First-principles data

HSE06 run on Al2PBi (I-42d), -1.5% axial strain in the [001] direction finished: calculated minimum direct band gap = 1.365 eV
PBEsol0+SOC run on Zn4HgTe5 (R3m), on the lattice of Cd4HgTe5 finished: calculated minimum direct band gap = 1.061 eV
DD-r2SCANH+SOC run on CsAlS2 (C2/c) finished: calculated minimum direct band gap = 5.903 eV
HSE06 run on Ca4S3Se (P4/mmm), pressurized to 0.5 GPa finished: calculated minimum direct band gap = 3.217 eV
SCAN0 run on selenium tetrafluoride (P21), pressurized to 1 GPa finished: calculated minimum direct band gap = 6.799 eV
HSE06 run on scandium phosphate (Cmmm) finished: calculated minimum direct band gap = 3.075 eV
LAK run on BaSr2S3 (Immm) finished: calculated minimum direct band gap = 2.287 eV
HSE06 run on AlGa2P2Sb (Cm), (100)-plane biaxial strain: +2%, cell clamped out of plane finished: calculated minimum direct band gap = 1.589 eV
WC run on Ca2In3GaTe8 (Pm), +2.4% isotropic strain within the (010) plane finished: calculated minimum direct band gap = 1.015 eV
PBEsol run on zinc-blende ZnSe, [110], [001] shear strain component = +2.25% finished: calculated minimum direct band gap = 1.162 eV; vs measured: unstrained ZnSe (F-43m): band gap = 2.8 eV (0 K)
HSE06 run on W3Se2Te4 (P-6m2) finished: calculated minimum direct band gap = 0.630 eV
HSE06 run on CaPdF6 (Fm-3m), +3% isotropic strain within the (111) plane finished: calculated minimum direct band gap = 4.293 eV
optB88-vdW run on MgZn3O4 (Cmmm) finished: calculated minimum direct band gap = 1.465 eV; vs measured: MgZn3O4 (alloy, P63mc): band gap = 3.83 eV (film, optical absorption)
PBE0-1/3 run on B4NPAs2 (P-4m2) finished: calculated minimum direct band gap = 2.518 eV
LDA run on BeZnGe2N4 (I-4) finished: calculated minimum direct band gap = 2.539 eV
evGW0@r2SCAN run on Cd3MgS3Te (R3m) finished: calculated minimum direct band gap = 2.223 eV
HSE06 run on MgGeS2 (R-3m) finished: calculated minimum direct band gap = 1.884 eV
rVV10 run on HfPt2S2Se4 (C2/m) finished: calculated minimum direct band gap = 0.898 eV
HSE06 run on TiPdGe (F-43m) finished: calculated minimum direct band gap = 2.057 eV
PBEsol run on MgPbSe2 (Pmn21) finished: calculated minimum direct band gap = 1.267 eV
r2SCAN run on Ca3PBr3 (Pm-3m), -1.5% uniaxial strain along [001], other dimensions held finished: calculated minimum direct band gap = 1.958 eV
evGW@r2SCAN run on CdZnTe2 (Pmm2), -1% biaxial strain in the (001) plane finished: calculated minimum direct band gap = 2.010 eV
B3LYP run on CN (Pnnm), -1% axial strain in the [010] direction finished: calculated minimum direct band gap = 6.539 eV, strain energy = 0.959 meV per atom, σ_uniaxial (tensile > 0) = -4.984 GPa
optB88-vdW run on SnPtS2Se2 (C2/m), +0.8% uniaxial strain along [001] finished: calculated minimum direct band gap = 0.923 eV